{"formula": "Ni2BiGaO5", "sg": "Cmcm, #63", "xc": "PBE+U", "total magnetic moment per atom [μB/atom]": 0.0}
{"formula": "HfSn3S8", "sg": "R-3m, #166", "case": "-1% uniaxial deformation along [1-100]", "xc": "PBE", "volume per atom [Å^3/atom]": 24}
{"formula": "Ca2WTeO8", "sg": "I-4, #82", "case": "-2% biaxial strain parallel to (100)", "xc": "r²SCAN", "E_strained − E_unstrained [meV per atom]": 5.212, "average of the two in-plane principal stresses (tension taken as positive) [GPa]": -2.674}
{"formula": "ordered Sn0.25Si0.25Ge0.5", "sg": "P-4m2, #115", "case": "uniaxial ε_[001] = +3.6%, ε⊥ = 0", "xc": "PET-MAD-S 1.6 (machine-learned potential)", "remark": "without LO-TO splitting", "top zone-centre optical mode [cm^-1]": 368}
{"formula": "ordered Sn0.125Si0.875", "sg": "P-4m2, #115", "xc": "GFN1-xTB (tight binding)", "C44 [GPa]": 45.34, "Hill-averaged Poisson ratio": 0.294, "theoretical Vickers hardness (Hv, empirical model) [GPa]": 5.890, "longitudinal acoustic velocity (polycrystalline average) [km/s]": 6.859, "vt (polycrystal) [km/s]": 3.705, "θD from the mean sound velocity [K]": 432.7}
{"formula": "NaLiNb2O6", "sg": "R3, #146", "xc": "PBE", "ΔEf [eV per atom]": -2.6}
{"formula": "BaCd2P2", "sg": "P-3m1, #164", "case": "+1.6% biaxial strain parallel to (0001)", "xc": "PBE", "length of lattice vector a [Å]": 4.522, "cell parameter along the c axis [Å]": 7.523, "density [g cm⁻³]": 5.286, "mean nearest-neighbour distance [Å]": 2.836, "shortest Ba–X distance (X in the first shell) [Å]": 3.283, "maximum first-shell bond length around barium [Å]": 3.283, "measured": "unstrained BaCd2P2 (P-3m1): a = 4.402 Å (powder, Guinier X-ray diffraction)"}
{"formula": "Li2AgHF2", "sg": "P-3m1, #164", "case": "-2.25% biaxial strain parallel to (0001)", "xc": "PBEsol", "density of states within about 0.2 eV of the Fermi energy [states/eV per atom]": 0.092, "E_strained − E_unstrained [meV per atom]": 4.125, "average of the two in-plane principal stresses (tension taken as positive) [GPa]": -3.096}
{"formula": "MnFe2Pt3Ni6", "sg": "Pmm2", "xc": "PBEsol", "density of states within about 0.4 eV of the Fermi energy [states/eV per atom]": 0.854, "spin polarization P close to the Fermi level [%]": -30.39, "largest local spin magnetic moment μ_spin [μ_B]": 3.359}
{"formula": "Ag3PS3", "sg": "R3c, #161", "xc": "PBE", "calculated bandgap [eV]": 1.3}
{"formula": "Li2MgSi2O6", "sg": "R-3, #148", "xc": "MACE-MPA-0 (machine-learned potential)", "remark": "without LO-TO splitting", "top zone-centre optical mode [cm^-1]": 1017}
{"formula": "Hg4SeTe2S", "sg": "P1, #1", "xc": "PBEsol", "calculated bandgap [eV]": 0.0}
{"formula": "Dy3Co3As4", "sg": "I-43d", "xc": "PBE", "length of lattice vector a [Å]": 9.028}
{"formula": "LaBiAl2O6", "sg": "P42/mcm", "case": "+1.5% uniaxial strain along [100]", "xc": "HSE06@PBE", "calculated bandgap [eV]": 4.2}
{"formula": "Sn3Pb4Si3", "sg": "Cm", "xc": "LDA", "remark": "doubtful: it includes the strain energy of another functional's geometry", "ΔEf [eV per atom]": 0.2}
{"formula": "TaRuIrCo", "sg": "Pmmm, #47", "xc": "PBEsol", "density of states within about 0.2 eV of the Fermi energy [states/eV per atom]": 0.874, "average Fermi velocity [10⁵ m/s]": 3.871, "G_Hill [GPa]": 162.9, "E_Hill [GPa]": 416.1, "Hill-averaged Poisson ratio": 0.277, "longitudinal acoustic velocity (polycrystalline average) [km/s]": 5.695}
{"formula": "ordered PtSe0.5Te1.5", "sg": "Pm, #6", "xc": "PBEsol", "remark": "doubtful: it relaxed to a cell whose proportions differ from the given one's by over 8%", "density of states within about 0.2 eV of the Fermi energy [states/eV per atom]": 0.397}
{"formula": "MnPtAs", "sg": "F-43m, #216", "case": "with the lattice vectors of MnPtSb", "xc": "PBEsol", "total magnetic moment per atom [μB/atom]": 1.4}
{"formula": "Cd2ZnS3", "sg": "C2, #5", "case": "+2% biaxial strain parallel to (001)", "xc": "PBEsol", "electron band mass [m_0]": 0.13}
{"formula": "ordered In0.75Ga0.25Sb", "sg": "P-43m, #215", "xc": "PBE", "ΔEf [eV per atom]": -0.1}
{"formula": "Sr5Ag4Al", "sg": "P4/mmm", "xc": "r²SCAN", "density of states within about 0.2 eV of the Fermi energy [states/eV per atom]": 0.765}
{"formula": "InGaAsBi", "sg": "Pmm2, #25", "case": "with the lattice vectors of InGaAsSb", "xc": "LDA", "remark": "doubtful", "density of states within about 0.2 eV of the Fermi energy [states/eV per atom]": 0.046}
{"formula": "Sn2CGe", "sg": "P-4m2, #115", "case": "at a pressure of 2 GPa", "xc": "PBEsol", "volume change [%]": -2.377}
{"formula": "SbAlSe2Te", "case": "sheet, with the lattice vectors of SbScSe2Te", "xc": "PET-OMat-S+D3(BJ) (machine-learned potential)", "remark": "without LO-TO splitting", "top zone-centre optical mode [cm^-1]": 298}
{"formula": "ordered W0.5Mo0.5Si2", "sg": "P2, #3", "case": "(001) plane strained biaxially by +3%, remaining dimensions unchanged", "xc": "HSE06", "calculated bandgap [eV]": 0.4}
{"formula": "Mg2GeSiN4", "sg": "P21, #4", "xc": "PET-OMAD-S (machine-learned potential)", "bulk modulus [GPa]": 162}
{"formula": "molybdenum trioxide", "case": "sheet", "xc": "HSE06", "calculated bandgap [eV]": 3.2}
{"formula": "ordered In0.5Ga0.5S", "sg": "P-6m2, #187", "xc": "PBE+D3(BJ)", "ΔEf [eV per atom]": -0.6}
{"formula": "fcc strontium", "xc": "AM05", "volume per atom [Å^3/atom]": 53, "measured": "volume = 56.32 Å³/atom (diffraction)"}
{"formula": "manganese phosphide", "sg": "Pnma, #62", "xc": "SevenNet-0 (machine-learned potential)", "volume per atom [Å^3/atom]": 12, "measured": "volume = 12.34 Å³/atom (diffraction)"}
{"formula": "Li2GaAlO4", "sg": "Pc", "xc": "PBE+D4", "electron band mass [m_0]": 0.45}
{"formula": "HfZr3Cu2", "sg": "P2/m", "case": "+4.5% shear strain between [001] and [010]", "xc": "vdW-DF-cx", "density of states within about 0.4 eV of the Fermi energy [states/eV per atom]": 0.668, "E_strained − E_unstrained [meV per atom]": 7.955, "stress in shear [GPa]": 3.073}